Calculations on CdTeO4 (Pbcn) with r2SCAN yield a V/N of 13.2 Å³/atom.
Calculations on the (110) surface of ThCoGe2 (Cmcm) (no spin) with r2SCAN yield an E_surf of 1.43 J m⁻².
Calculations on zinc beryllium oxide (Zn3BeO4) (Pmn21) with HSE06 yield a net spin moment of 0.00 μB/atom.
With a search for hops corrected in HSE06 (with a learned potential, which alone relaxed some or all structures), we obtain for strontium calcium oxide (SrCa2O3) (P-3m1) a HSE06 migration barrier of interstitial Cu along the lowest-energy path of 0.21 eV.
With HSE06, we obtain for cadmium iodide (Cd7I12) (P2/m) a calculated minimum direct band gap of 2.59 eV.
Calculations on GeP2S6 (R3) with r2SCAN+rVV10 yield a V/N of 21.2 Å³/atom.
With r2SCAN, we obtain for Sr23SiO24 (Cm) a formation energy from the elements of -2.89 eV atom⁻¹.
With r2SCAN, we obtain for ZnSr2O2Cl2 (I4/mmm) a calculated bandgap of 2.35 eV. When ZnSr2O2Cl2 (I4/mmm) is measured, the band gap is 3.66 eV (powder, 295 K, diffuse reflectance).
With PBEsol, we obtain for the Y-Co-Ga compound YCoGa (Pnma) a mass density of 7.06 g/cm^3, a formation energy with respect to competing phases of -23 meV per atom and a DOS(EF) of 0.68 per eV per atom.
Calculations on BaPr2Sc2O7 (P42/mnm) with r2SCAN+rVV10 (remark: 4f moments left out) yield a net spin moment of 0.00 μB/atom.
With PBEsol, we obtain for hafnium gallium carbide (Hf2GaC) (P63/mmc) a shear modulus G of 108 GPa and a Young modulus of 261 GPa.
With r2SCAN, we obtain for Al2V4CN (P-3m1) a net spin moment of 0.00 μB/atom.
Calculations on Cs2NaGdH6 (Fm-3m) with PBEsol ΔSCF, scaled to measurement yield an est. first 4f-to-5d transition energy of Ce(III) in absorption of 2.40 eV.
Calculations on Sn5Cu6Li11NaGe (P3m1) with r2SCAN yield a bulk modulus B0 of 55 GPa.
With r2SCAN, we obtain for Ti4Au4C3 (P-3m1) a mass density of 11.21 g/cm^3, a formation energy with respect to competing phases of 2 meV per atom, a cohesive energy per atom of 5.70 eV atom⁻¹ and a DOS(EF) of 0.28 per eV per atom.
With r2SCAN, we obtain for the (101) surface of Ti2O (Pnnm) an electron work function of 3.19 eV.
With r2SCAN, we obtain for β-lithium sodium sulfate (P31c) a bulk modulus B0 of 45 GPa.
With r2SCAN, we obtain for calcium tin niobium fluoride (Ca7SnNb8F48) (Cm) (remark: the magnetic order is undecided) a largest site-resolved magnetic moment of 0.49 μ_B, a saturation magnetisation μ_0M_s of 0.08 T and an energetic preference for ferromagnetism over the lowest-lying alternative ordering of 0.0 meV per magnetic atom.
With r2SCAN, we obtain for the (001) surface of SnGa4ZnSi3O15 (P21/m) a valence band maximum below the vacuum level of 8.02 eV.
With r2SCAN, we obtain for the (0001) surface of tantalum platinum carbide (Ta4PtC3) (P63/mmc) an E_surf of 2.24 J m⁻².
Calculations on Sc4RuRhPb2 (P4/mmm) with r2SCAN yield a shear modulus G of 29 GPa and a Young modulus of 79 GPa.
Calculations on Ag2ZnBe3Al2Te8 (P1) with derived from a search for surface states (r2SCAN+rVV10) yield a fraction of the bulk semilocal band gap retained at the surface of 94 %.
With r2SCAN, we obtain for CaGaGeN3 (Cc) a V/N of 12.9 Å³/atom.
Calculations on La8K2O8Te5 (I4/mmm) with r2SCAN yield a shear modulus G of 29 GPa and a Young modulus of 75 GPa.
With r2SCAN, we obtain for the (021) surface of hafnium zirconium oxide (Hf3ZrO) (Cm) an E_surf of 2.00 J m⁻².
With DD-RSH-CAM, as a correction to r2SCAN, we obtain for the (0001) surface of rubidium scandium oxide (RbScO2) (P63/mmc) an E_vac − E_VBM (DD-RSH-CAM) of 2.54 eV and an E_vac − E_CBM (DD-RSH-CAM) of -4.08 eV.
Calculations on Fe2Cr3O12 (P-1) with r2SCAN+U+rVV10 yield a V/N of 13.1 Å³/atom.
With HSE06, we obtain for Ga4Ge3O12 (Pnma) an n-type Fermi surface complexity factor Nv*K* from HSE06 of 1, a smallest principal electron effective mass (HSE06) of 0.31 m₀, a HSE06 conduction-band effective mass in the heavy-mass direction of 0.37 m₀, a minimum vertical separation between the two lowest conduction bands near the CBM (HSE06) of 0.52 eV, an assured n-type complexity factor calculated with the HSE06 hybrid functional of 1 and an assured electron DOS mass mde calculated with the HSE06 hybrid functional of 0.32 m₀.
With HSE06, we obtain for InLi3Se2Cl2 (P-4m2) a calculated bandgap of 3.13 eV.
With r2SCAN, we obtain for cobalt hafnium germanide (Co2HfGe) (P63/mmc) a shear modulus G of 94 GPa and a Young modulus of 236 GPa.
Calculations on the point defect C_N in gallium aluminum nitride (Ga2AlN3) (Cmc21) with the study of a defect (r2SCAN+rVV10, along one configuration coordinate) yield a total Huang-Rhys (HR) factor of the defect centre of 8.8 and an acceptor-related photoluminescence bandwidth (room temperature) of 0.50 eV.
Calculations on Li2Te2O5 (lithium ditellurite) (P21/c) with r2SCAN yield a net spin moment of 0.00 μB/atom.